Within DFT-LDA, the (11-20) surface of MgHgS2 in R-3m (7.9 Å film) is found to have an E_vac − E_VBM of 6.25 eV. ScZrTaO₆(100) in P4₂nm (t_film = 4.8 Å) was studied in DFT (PBEsol), where its E_vac − E_VBM equals 7.73 eV. Within HISS, SrCa₂Zn₂ in P4/mbm is found to have a near-Fermi-level density of states (DOS, window half-width ≈ 0.4 eV) of 0.591 states/eV per atom. Zr₃TiMo₄Ge₄ in Pm was studied in DFT (PBEsol), where its E_form equals -0.61 eV per atom. SrZnSn₂ in P2₁/m was studied in WC, where its mean atomic volume equals 26.9 A^3/atom. Within DFT (PBEsol), delta-AuSn is found to have a near-Fermi-level density of states (DOS, window half-width ≈ 0.4 eV) of 0.340 states/eV per atom. SrCaInN(001) in Cmcm (t_film = 14.8 Å) was studied in DFT (PBEsol), where its computed electronic band gap equals 0.00 eV. The (110) surface of MgAu7Al2 in I4/mmm (8.5 Å film) was studied in HSE06 hybrid DFT, where its computed electronic band gap equals 0.00 eV. La₅InSe₄ in I4/m was studied in PET-OMat-S (machine-learned potential) (remark: without LO-TO splitting), where its highest-frequency Γ mode without LO–TO splitting equals 164 cm⁻¹. The (010) surface of Zn5SSe2Te2 in Cm (8.2 Å film) was studied in HSE06 hybrid DFT, where its surface energy σ equals 0.29 J/m². Within AM05, the Cr_Pd defect in Cu3Au-type PdCu₃ (on 1 of 8 sublattice sites) is found to have a near-Fermi-level density of states (DOS, window half-width ≈ 0.4 eV) of 0.415 states/eV per atom, a spin polarization ratio near the Fermi energy of 8.79 %, a net magnetic moment of the simulation cell (spin only) of 4.443 Bohr magnetons and a largest local magnetic moment (spin contribution) of 3.322 Bohr magnetons. Within rVV10, a nanosheet of silicon telluride in P3̄1m (1-layer slab) is found to have a near-Fermi-level density of states (DOS, window half-width ≈ 0.2 eV) of 0.469 states/eV per atom. Within HSE06 hybrid DFT, hcp cobalt in P6₃/mmc is found to have a computed electronic band gap of 0.00 eV. Measurements on it find a band gap of 0 eV (a metal, no gap). Within HISS, the Va_O⁰ defect (next to 2 Ta) in Ba₃FeTa₂O₉ in P3̄m1 (supercell of 30 atoms) is found to have a net magnetic moment of the simulation cell (spin only) of 8 Bohr magnetons and a largest local magnetic moment (spin contribution) of 3.631 Bohr magnetons. The Sr_Ba defect (6-fold site) in Ba₄HfO₆ in R3̄c (on 1 of 16 sublattice sites) was studied in r2SCAN meta-GGA, where its lattice parameter a equals 10.41 Å, its c-axis lattice parameter equals 12.78 Å, its average of the 6 shortest interatomic distances from the doping site equals 2.521 Å and its relative variation of the volume per atom equals -0.718 %. Within HSE06 hybrid DFT, the Va_Pd⁰ defect (next to 12 Pd) in RuPd₇ in Fm3̄m (32-site supercell, μ_Ru at the Ru-rich limit) (remark: doubtful: it includes the strain energy of another functional's geometry) is found to have a defect formation enthalpy ΔH_f of 1.38 eV. Within HSE12s, Y₂ScHf₃Ir₆ in Immm is found to have a computed electronic band gap of 0.00 eV. Nb₃WMo₂(001) in Imma (t_film = 20.3 Å) was studied in r2SCAN meta-GGA, where its computed electronic band gap equals 0.00 eV. Zr₃MoAl₂N₂ in P3m1 was studied in PET-OMat-S (machine-learned potential) (remark: without LO-TO splitting), where its highest-frequency Γ mode without LO–TO splitting equals 526 cm⁻¹. Within r²SCAN+D3(BJ), the Bi_Sn defect (10-fold site) in Ti₇Sn₄ in C2/m (on 1 of 12 sublattice sites) is found to have a near-Fermi-level density of states (DOS, window half-width ≈ 0.4 eV) of 0.941 states/eV per atom. A neutral H interstitial in Ca3La2 in R-3m (35-atom cell) was studied in TM, where its near-Fermi-level density of states (DOS, window half-width ≈ 0.4 eV) equals 1.330 states/eV per atom. La₂Pd₂Si₃Ge in Amm2 was studied in PET-OMat-S (machine-learned potential), where its polycrystalline transverse sound velocity equals 2.655 km s⁻¹ and its elastic-constant Debye temperature T_D equals 324.0 K. Ti₅Co(101̄0) in P6₃/mmc (t_film = 14.1 Å) was studied in r2SCAN meta-GGA, where its near-Fermi-level density of states (DOS, window half-width ≈ 0.2 eV) equals 1.134 states/eV per atom. The (100) surface of Ga7Al3 in C2/m (22.2 Å film) was studied in MACE-MPA-0 (machine-learned potential), where its surface energy σ equals 0.63 J/m². The (110) surface of Heusler HfPd2Sn in Fm-3m (4.6 Å film) was studied in DFT (PBEsol) (remark: doubtful: this method may have relaxed the cell to another structure than the given one), where its near-Fermi-level density of states (DOS, window half-width ≈ 0.2 eV) equals 0.917 states/eV per atom. The Rb_Ba defect (12-fold site) in Ba₃SrTa₂O₉ in P3̄m1 (11.1% Rb substitution) was studied in rev-vdW-DF2, where its computed largest E_g near the Fermi energy equals 3.363 eV and its computed energy gap between occupied and unoccupied states equals 0.000 eV. The Va_O⁰ defect in HMnOCl in Cmc2₁ (supercell of 32 atoms) was studied in DFT-LDA, where its net magnetic moment of the simulation cell (spin only) equals 0.000 Bohr magnetons and its largest local magnetic moment (spin contribution) equals 4.784 Bohr magnetons. The Va_As⁰ defect in Al₂PAs in C2/m (supercell of 32 atoms) was studied in DFT-LDA, where its near-Fermi-level density of states (DOS, window half-width ≈ 0.4 eV) equals 0.159 states/eV per atom. Within HSE06 hybrid DFT, a nanosheet of Mn₂NiO₈ is found to have an electron affinity (EA) of 6.43 eV. The Cu_Ni defect in ScNi₂Al in Fm3̄m (on 1 of 16 sublattice sites) was studied in r2SCAN meta-GGA, where its near-Fermi-level density of states (DOS, window half-width ≈ 0.4 eV) equals 0.586 states/eV per atom. Co₃Ni₅Cu₂ in P3m1 was studied in PBEsol+DMFT, where its largest local d moment surviving at long times in the paramagnet equals 1.008 Bohr magnetons and its largest instantaneous d-shell magnetic moment equals 1.680 Bohr magnetons. Within r2SCAN meta-GGA, RhCo₂Ni(110) in P4mm (t_film = 5.4 Å) is found to have a magnetic moment of 1.49 Bohr magnetons per atom.